SnZrVTe6 (#8) by r2SCAN+rVV10 -> average volume per atom 29.8 A^3/atom
Cd6HgTe7 (#160) by Stillinger-Weber (force field) -> average volume per atom 33.9 A^3/atom
InTaO4 (#63) by GGA-PBEsol -> average volume per atom 14.8 A^3/atom; vs measured: InTaO4 (P2/c): volume 11.98 Å³/atom (diffraction)
C6H6IP (P21/m), -1.6% uniaxial strain along [010] by HSE06+D3 -> average volume per atom 13.8 A^3/atom
GaSb3S3Te3 (#6), -1% [010] uniaxial strain by r2SCAN+D3(BJ) -> average volume per atom 27.4 A^3/atom
Ti3Co3Ge2Si (P-62m) by GGA-PBEsol -> average volume per atom 13.0 A^3/atom
ferrite (Fe) by PET-OMat-S (machine-learned potential) -> average volume per atom 11.4 A^3/atom; vs measured: volume 11.73 Å³/atom (diffraction)
Ba2NiAg3Si2 (#156) by MACE-MPA-0 (machine-learned potential) -> average volume per atom 24.5 A^3/atom
UCoGa5 (#123), (001) in-plane biaxial strain of +1.5% by HSE -> average volume per atom 17.0 A^3/atom; vs measured: unstrained UCoGa5 (P4/mmm): volume 17.24 Å³/atom (diffraction)
Bi6In2N (#225) by GGA-PBEsol -> average volume per atom 26.4 A^3/atom
YFeIn (C2/m), at 4 GPa by MACE-MPA-0 (machine-learned potential) -> average volume per atom 20.6 A^3/atom
Ag3Ga2 (#12) by HSE -> average volume per atom 18.4 A^3/atom